Simulation summary

hexagonal LaFe3Sn2 (space group #191), on the lattice of LaRu3Sn2
functional: PBE+rVV10L
net spin moment: 1.06 μB per atom

Zr5TiN6 (space group Pmmm), -3% biaxial strain in the (001) plane, other dimensions held
functional: rSCAN
density of electronic states g(E) within roughly 0.4 eV on either side of the Fermi level: 0.320 states/eV per atom

GdAu (space group Pm-3m), at 4 GPa
functional: PBE
net spin moment: 3.55 μB per atom

NbMoS2Se2 (space group P3m1), +0.8% biaxial strain in the (0001) plane
functional: GFN1-xTB (tight binding)
volume: 18.2 Å3/atom

tetragonal tungsten(VI) oxide (space group #130), -3% biaxial strain in the (100) plane
functional: PBE
c-axis lattice parameter: 7.730 Å
density: 7.154 g cm⁻³
average nearest-neighbor distance ⟨d_NN⟩: 1.843 Å
shortest O–neighbor distance in the first coordination shell: 1.781 Å
maximum first-shell bond length around oxygen: 1.918 Å
strain perpendicular to the (100) plane: 0.661 %
observed: unstrained WO3 (P4/ncc): a = 5.288, c = 7.863 Å (diffraction); unstrained WO3 (monoclinic, P21/c): density 7.2 g/cm³

trigonal Sn2GeSe6 (space group #162), at 4.5 GPa
functional: LDA
lowest optical-branch frequency at the BZ center (negative for an imaginary mode): 38.38 cm⁻¹

rhombohedral WHfCSi (space group #160)
functional: PBEsol
formation energy per atom: -0.37 eV atom⁻¹

tetragonal ordered Zr0.5Ti0.5S2 (space group #115), at 8 GPa
functional: LDA
volume: 17.3 Å3/atom

ordered AsSbS0.5Te2.5, nanosheet
functional: PBE
remark: doubtful
electron affinity (EA): 4.89 eV

YFeO3 (space group Pm-3m)
functional: PBEsol
density of electronic states g(E) within roughly 0.2 eV on either side of the Fermi level: 0.486 states/eV per atom
spin polarization P close to the Fermi level: -67.59 %
maximum local spin moment: 2.062 μB

triclinic H12CuSnN2O6 (space group #2)
functional: PBEsol+D3
maximum local spin moment: 0.596 μB

cubic perovskite BTO
functional: PBE
conduction-band effective mass: 0.60 m0
observed: BaTiO3 (P4mm): electron mass 6.5 m_e (n-type)